Calculated properties

| Crystal | Space group | System | experiment | Theory | Remark | Result |
|---|---|---|---|---|---|---|
| tetragonal Pb₃Sn₂SeTe₄ | I4/mmm | (100) face, 4.5-Å-thick slab | - | HSE06 | - | CBM depth below vacuum 3.43 eV |
| hexagonal BaSi₂ | P6/mmm | (101̄1) face, 17.3-Å-thick slab | - | r2SCAN+SOC | doubtful: the reference from which the result counts may be unsound | surface energy σ 0.33 J/m² |
| tetragonal Ba₄Pb₂HfO₈ | I4/mmm | - | - | r2SCAN | - | average volume per atom 19.8 Å^3/atom |
| Ge10Si3C3 | P3m1 | - | - | SG4 | - | DOS within ~0.4 eV of EF 0.171 states/eV per atom |
| trigonal RbGeO₆I | P312 | (112̄0) face, 7.6-Å-thick slab | - | PBEsol | - | CBM depth below vacuum 5.59 eV |
| triclinic In₃Ga₅As₈ | P1 | neutral V_{As} (site 7 of 8), simulation box of 32 atoms | - | r2SCAN | - | mean radial displacement of the defect's first coordination shell (positive outward) -0.153 angstrom; maximum atomic displacement in the host lattice 0.851 angstrom |
| tetragonal IrPdZnSn | I4̄m2 | (100) face, 8.3-Å-thick slab | - | LDA | doubtful: it includes the strain energy of another functional's geometry | surface energy σ 1.78 J/m² |
| monoclinic MgLu₂TiO₆ | P2₁/c | Bi_{Ti}, 1-in-4 replacement | - | r2SCAN | - | cell length a 5.251 angstrom; b lattice parameter 5.581 angstrom; c-axis lattice parameter 9.304 angstrom; doped-site bond distance d_avg, averaged over the 6 nearest neighbours 2.187 angstrom; volume change per atom 3.968 % |
| tetragonal Ti₄Cu₃Al | P4mm | neutral V_{Ti} (site 4 of 4), 32-site supercell, all Δμ = 0 relative to the elemental phases | - | PBEsol | - | formation energy 2.66 eV |
| monoclinic Y₈Sb₃Te₄ | C2/m | S_{Te} (site 3 of 3), 1-in-8 replacement | - | r2SCAN | - | cell length a 12.15 angstrom; b lattice parameter 12.16 angstrom; c-axis lattice parameter 8.583 angstrom; doped-site bond distance d_avg, averaged over the 6 nearest neighbours 2.817 angstrom; volume change per atom -1.791 % |
| monoclinic WMo₉Ge₆ | C2 | neutral W_{Ge} (next to 9 Mo and 1 W), 32-site supercell, all Δμ = 0 relative to the elemental phases | - | PET-OMAD-S (machine-learned potential) | - | formation energy 1.27 eV |
| La2Zr2O7 | Fd-3m | S substituting for O (next to 4 La), 1 in 28 | - | HSE06 | - | theoretical largest energy gap near the Fermi level 5.499 eV; theoretical ε(lowest unoccupied) − ε(highest occupied) 5.499 eV |
| In4Sn3O12 | P1 | Mg substituting for In (site 3 of 4), 1 in 8 | - | TM | - | theoretical ε(lowest unoccupied) − ε(highest occupied) 0.603 eV |
| YAuAgIn | - | (110) film, about 10 Å thick, with Pd for the outermost Ag | - | vdW-DF-C09 | - | theoretical band gap 0.00 eV |
| pyrite-type CdSe2 | Pa-3 | - | - | PBEsol | - | heat of formation -0.32 eV/atom |
| rhombohedral Sc₄Ru₃Ga | R3̄m | (101̄0) face, 5.2-Å-thick slab | - | PBEsol | - | DOS within ~0.2 eV of EF 0.638 states/eV per atom |
| cubic Cu₃Zn | Pm3̄m | (111) face, 6.3-Å-thick slab | - | LDA | - | WF 4.92 eV |
| orthorhombic BaSrGa₄O₈ | Imm2 | neutral V_{O} (site 1 of 3), 28-site supercell, all Δμ = 0 relative to the elemental phases | - | HSE06 | doubtful: it includes the strain energy of another functional's geometry | formation energy 4.12 eV |
| TaWMo5 | I4mm | neutral Ta-on-Mo antisite (site 5 of 5), 35-atom cell | - | PBEsol | - | DOS within ~0.4 eV of EF 0.493 states/eV per atom |
| ZrMo2O8 | Pmn21 | - | volume 17.87 Å³/atom (diffraction) | SevenNet-0+D3(BJ) (machine-learned potential) | - | average volume per atom 18.7 Å^3/atom |
| alpha-Si₃N₄ | P31c | Au_{Si} (site 2 of 2), 1-in-12 replacement | - | PBEsol | - | energy of substitution 9.54 eV |
| monoclinic AgMnO₄ | P2₁/c | - | volume 13.93 Å³/atom (diffraction) | r2SCAN | - | average volume per atom 13.5 Å^3/atom |
| monoclinic RbKSe₅ | Cm | neutral V_{K}, 28-site supercell, all Δμ = 0 relative to the elemental phases | - | PBEsol | - | formation energy 2.67 eV |
| orthorhombic Sc₈Ru₆CoRh | Cmmm | - | - | r2SCAN | - | heat of formation -0.61 eV/atom |
| CaCdV2O7 | C2 | - | - | PBEsol | - | K0 84 GPa |
| orthorhombic TiNb₂Ge₆ | C222 | neutral V_{Nb}, simulation box of 36 atoms | - | SCAN | - | DOS within ~0.4 eV of EF 0.353 states/eV per atom |
| Ac2O3 | P-3m1 | neutral O vacancy (4-fold site), 30-atom cell | - | r2SCAN+D3(BJ) | - | theoretical largest energy gap near the Fermi level 2.856 eV; theoretical ε(lowest unoccupied) − ε(highest occupied) 0.782 eV |
| tetragonal Hf₄CuGa | P4/mcc | - | - | HSE12s | - | DOS within ~0.4 eV of EF 0.884 states/eV per atom |
| In2Al3GaSe6 | Cm | - | - | rev-vdW-DF2 | - | average volume per atom 26.7 Å^3/atom |
| Ni5Sn | Cmmm | (100) surface, 3.7 Å film | - | HSE06 | - | theoretical band gap 0.00 eV |
| cubic Rb₂PoBr₆ | Fm3̄m | Sb_{Po}, 1-in-4 replacement | - | r2SCAN | - | energy of substitution 0.06 eV |
| VPt2S4Te2 | C2/m | - | - | rVV10 | - | net magnetization 0.15 μB/atom |